Fe₂NiPd (space group P4/mmm) by r2SCAN+SOC => calculated band gap 0.00 eV
Mg5Sc3 (space group Cmmm) by PBEsol => lattice constant a 7.291 Å, lattice constant b 9.967 Å, lattice constant c 4.951 Å, density 2.366 g/cm³, mean distance to the nearest neighbour 3.068 Å
Pb₅S₂SeTe₂ (space group I4mm), external pressure of 6 GPa by HSE06 => change in volume -11.61 %
HgBe₇S₅Se₃ (space group P3m1) by SevenNet-0 (machine-learned potential) => bulk modulus 69 GPa
MgCdZn2O4 (space group P3m1) by LDA => volume 12.6 Å³/atom
ordered Mg₀.₂₅Zn₀.₇₅Se (space group Cm) by HSE06 => calculated smallest direct gap 2.557 eV
ScMn2P2 (space group I4/mmm) by LDA (VWN) => density of states within about 0.2 eV of the Fermi level 0.932 states/eV per atom, spin polarisation near the Fermi level -23.09 %, largest spin moment on one atom 0.399 μB
TiAu₈ (space group I4/mmm) by TM => density of states within about 0.2 eV of the Fermi level 0.715 states/eV per atom
VNi (space group P4/mmm) by r2SCAN => energy of formation -0.18 eV/atom
CoNi₅ (space group P4/mmm) by r2SCAN => calculated band gap 0.00 eV
CClN (space group I4mm), external pressure of 4 GPa by PET-OMat-S+D3(BJ) (machine-learned potential) => volume 17.6 Å³/atom; vs measured: CClN (Pmmn) at ambient pressure: volume 21.63 Å³/atom (diffraction)
CH₆F₆N₃Sb (space group R3̄m) by rVV10 (remark: without LO-TO splitting) => top optical phonon 3556 cm-1
NiGeO₂ (space group P4/nmm) by rev-vdW-DF2 => calculated band gap 0.00 eV
Al₂BiSbO₈ (space group Immm) by PBEsol (remark: without LO-TO splitting) => top optical phonon 747 cm-1
copper(III) fluoride (space group C2/m), +3% shear, axes [010] and [001] by HSE06+D3(BJ) => net moment 0.50 μB/atom
Ti₃SnSe₃Te₅ (space group P3m1) by TM => density of states within about 0.4 eV of the Fermi level 0.609 states/eV per atom